First-principles data

B4Ca2Rh3Ru3 [No. 191] | GGA-PBEsol | crystallographic density Dx 7.92 g/cm^3 | density of states at the Fermi level 0.66 per eV per atom
Br6CsSnTl [No. 216] | HSEsol | formation energy from the elements -1.10 eV atom⁻¹
CuGaMn [No. 63] | r²SCAN | magnetization M 0.00 μB per atom
Cr2MgO7 [No. 80] | GGA-PBE | crystallographic density Dx 1.09 g/cm^3 | formation energy ΔEcp relative to the most competing phases 49 meV atom⁻¹ | cohesion energy 5.07 eV atom⁻¹
Ag2O10S3 [No. 5] | r2SCAN+rVV10 | crystallographic density Dx 3.91 g/cm^3 | formation energy ΔEcp relative to the most competing phases 50 meV atom⁻¹ | cohesion energy 4.02 eV atom⁻¹
STl [No. 64] | r2SCAN+rVV10 | formation energy from the elements -0.24 eV atom⁻¹ [measured: STl (I4/mcm): formation enthalpy = -52.72 kJ/mol (298 K)]
NiO4Te [No. 14] | r2SCAN+U | largest atomic magnetic moment 1.71 μB | magnetisation μ0M 0.00 T | energy by which FM order is favored over the best competing order -16 meV per magnetic atom
α-MgH2 [P42/mnm] | DD-r2SCANH | computed Eg 6.16 eV
ScHBr [R-3m] | r2SCAN+rVV10 | ionisation energy of a free-standing layer 3.52 eV | vacuum level difference across the freestanding monolayer 0.00 eV | computed bulk-to-monolayer band-gap widening 0.00 eV | total magnetic moment per area of an isolated single layer 0 μB per nm² | energy of exfoliation 15.8 meV/Å²
Al4CePt4 [No. 129], temperature: 1600 | PET-OMat, by classical dynamics at 300 K | linear CTE at 300 K (MD, universal potential) 14.2 10⁻⁶/K
Be11C4N2 [No. 115] | r2SCAN+rVV10 | bulk elastic modulus 205 GPa
B7Co4Nb3 [No. 63] | r²SCAN (remark: the magnetic order is undecided) | magnetization M 0.09 μB per atom
As2CsMn2 [No. 139] | r²SCAN | magnetization M 0.00 μB per atom
B4MoTi [No. 191] | r²SCAN | magnetization M 0.00 μB per atom
CsAuCl4 [C2/c] | r2SCAN+rVV10 | formation energy from the elements -1.21 eV atom⁻¹
F3Mn2O [No. 12] | r2SCAN+rVV10 | formation energy from the elements -2.66 eV atom⁻¹
KMoO6V [No. 2] | r2SCAN+rVV10 | crystallographic density Dx 3.64 g/cm^3 | formation energy ΔEcp relative to the most competing phases 64 meV atom⁻¹ | cohesion energy 5.53 eV atom⁻¹
RbCd3InO5 [P2/m] | HSE | computed Eg 1.44 eV
As2CuTb [No. 129] | r²SCAN (remark: 4f levels left out) | computed Eg 0.00 eV
MnTe2Tl [No. 12] | r²SCAN | crystallographic density Dx 6.40 g/cm^3 | formation energy ΔEcp relative to the most competing phases 23 meV atom⁻¹ | cohesion energy 2.88 eV atom⁻¹
ordered Cs0.5Rb0.5PdF3 [No. 225], transition: Néel | r2SCAN linear response, Monte Carlo | Néel temperature from linear-response theory 784 K
NiO3Te [No. 62] | r²SCAN | bulk elastic modulus 118 GPa
NiO6Sr2W [No. 3] | r2SCAN+U | largest atomic magnetic moment 1.63 μB | magnetisation μ0M 0.00 T | energy by which FM order is favored over the best competing order -68 meV per magnetic atom [measured: NiO6Sr2W (I4/m): ordered moment = 1.9 μB (for Ni, give or take 0.2, at 1.5 K, by neutron diffraction, on a powder)]
BaSb2Ti2 [No. 139] | GGA-PBE | crystallographic density Dx 5.74 g/cm^3 | formation energy ΔEcp relative to the most competing phases 93 meV atom⁻¹ | cohesion energy 4.18 eV atom⁻¹ | density of states at the Fermi level 1.17 per eV per atom